GaAlBi2 (space group #122)
functional: DFT-LDA
volumetric mass density: 6.90 g/cm³
formation energy ΔEcp relative to the most competing phases: 67 meV per atom
density of states at the Fermi level: 0.02 per eV per atom

pyrochlore Gd2Mn2O7
functional: DFT (r2SCAN)
largest site-resolved magnetic moment: 6.81 μB
μ_0M_s: 1.87 T
energy of the lowest non-ferromagnetic order relative to the ferromagnetic state: 4 meV per magnetic atom

Mg2Zn2Si3As6S (space group #1)
functional: r2SCANh
computed direct band gap: 2.63 eV
computed band gap with SOC: 2.33 eV
volumetric mass density: 3.98 g/cm³
formation energy ΔEcp relative to the most competing phases: 36 meV per atom

Be2H2Se (space group I-42d)
functional: DFT (r2SCAN)
ΔEf: -0.35 eV per atom

Ca2Ti3O8 (space group #166)
functional: PBE0, of the electrons alone, at long wavelengths
optical birefringence: 0.298
refr. index: 2.031

YbBe8As2P4 (space group #71), (107) facet
functional: DFT (r2SCAN)
VBM depth below vacuum: 3.57 eV

Ga2TeSe (space group #160)
functional: r2SCAN+rVV10
atomic volume: 27.3 Å³ per atom

BaSm2PtO5 (space group #127)
functional: DFT (r2SCAN)
ΔEf: -2.92 eV per atom

phenakite (beryllium silicate), temperature: 300
functional: Boltzmann equation in r2SCAN
average lattice thermal conductivity at 300 K (r2SCAN): 60.6 W m-1 K-1
300 K lattice thermal conductivity (LTC) in the lowest-κ direction from r2SCAN Boltzmann transport calculations: 50.35 W m-1 K-1
r2SCAN Boltzmann-transport lattice thermal conductivity anisotropy (highest/lowest direction) at 300 K: 1.61
r2SCAN Boltzmann-equation mean phonon linewidth relative to frequency at 300 K: 0.31 %
wave-like tunneling fraction of the lattice thermal conductivity at 300 K from the Boltzmann transport equation with r2SCAN: 1.41 %

TiSnF6 (space group #1)
functional: DFT (r2SCAN)
volumetric mass density: 3.97 g/cm³
formation energy ΔEcp relative to the most competing phases: 10 meV per atom
E_coh: 4.85 eV per atom

MgHfGa2 (space group #123)
functional: DFT (r2SCAN)
r2SCAN resistivity of a square wire of width 8 nm at 300 K: 25.0 μΩ cm

YIrTeS2 (space group #62)
functional: DFT (r2SCAN)
incompressibility: 88 GPa

AgGaGeSe4 (space group #82)
functional: r2SCAN+rVV10
volumetric mass density: 5.41 g/cm³
formation energy ΔEcp relative to the most competing phases: -15 meV per atom
E_coh: 3.45 eV per atom
experiment: AgGaGeSe4 (tetragonal, I-42d): density 5.389 g/cm³ (calculated from X-ray cell)

BaSrScTaO6 (space group #82)
functional: DFT (r2SCAN)
volumetric mass density: 6.69 g/cm³
formation energy ΔEcp relative to the most competing phases: 12 meV per atom
E_coh: 6.78 eV per atom

CaReB4 (space group Pbam)
functional: DFT (r2SCAN)
atomic volume: 10.3 Å³ per atom

Ag2BeSnS4 (space group I-42m)
functional: DFT (r2SCAN)
ΔEf: -0.51 eV per atom

MgZn4S5 (space group Cmc21)
functional: r2SCAN+rVV10
highest principal lattice thermal conductivity (LTC) at 300 K from an r2SCAN phonon BTE calculation: 18.88 W m-1 K-1

rock-salt tin monosulfide (space group #225)
functional: DFT (r2SCAN)
remark: without spin-orbit coupling
computed energy band gap: 0.00 eV
experiment: SnS (alpha-SnS, orthorhombic Pnma): band gap 1.05 eV

beta-MgMoO4 (space group C2/m)
functional: r2SCAN+U
modulus of rigidity (G): 34 GPa
Young's modulus E: 91 GPa

MgBeSi2As4 (space group #121), temperature: 300, mass of: Be, mass: 28.0
functional: Boltzmann equation in PET-MAD, on a structure that the potential relaxed and DFT didn't, with Be's mass set to 28
direction-averaged lattice thermal conductivity κ_lat at 300 K from the phonon BTE with a machine learning potential and one element's atomic mass altered: 38.79 W m-1 K-1
lattice thermal conductivity along the most conductive direction at 300 K from the Boltzmann transport equation (machine-learned potential, atomic mass of one element changed): 41.06 W m-1 K-1
lattice thermal conductivity along the least conductive direction at 300 K (BTE, machine-learned potential, atomic mass of one element changed): 34.26 W m-1 K-1
lattice thermal conductivity anisotropy ratio κ_max/κ_min at 300 K (BTE, machine-learned potential, one element's mass changed): 1.20
average κL at 300 K without isotope scattering (MLIP, BTE, one element's mass altered): 39.23 W m-1 K-1
average phonon linewidth-to-frequency ratio at 300 K from the Boltzmann transport equation using a machine-learned potential with the mass of one element altered: 0.45 %

(SOF3)(BF4) (space group #146)
functional: HSE06+D3
computed direct band gap: 7.55 eV
volumetric mass density: 1.68 g/cm³
formation energy ΔEcp relative to the most competing phases: 98 meV per atom

V4Re3Os (space group #229)
functional: DFT (PBEsol)
incompressibility: 312 GPa

Ag2MgSiTe4 (space group #121), temperature: 300
functional: DFT (r2SCAN)
highest principal lattice thermal conductivity (LTC) at 300 K from an r2SCAN phonon BTE calculation: 1.30 W m-1 K-1
isotropic average of the lattice thermal conductivity tensor at 300 K without isotopic disorder (phonon Boltzmann equation, r2SCAN meta-GGA): 1.20 W m-1 K-1
4-phonon to total scattering rate ratio for heat-carrying modes (phonon BTE, r2SCAN, 300 K): 25.5 %
phonon MFP at 50% of cumulative κL at 300 K from the Boltzmann transport equation with r2SCAN: 28.6 nm
lattice contribution to the thermal conductivity along a at 300 K (Boltzmann transport, r2SCAN functional): 1.30 W m-1 K-1
b-axis κl at T = 300 K obtained by solving the BTE with the r²SCAN functional: 1.30 W m-1 K-1

GaVO4 (gallium vanadate) (space group #2)
functional: r2SCAN+U
remark: without LO-TO splitting
highest phonon wavenumber at q = 0 (without LO–TO splitting): 1036 cm⁻¹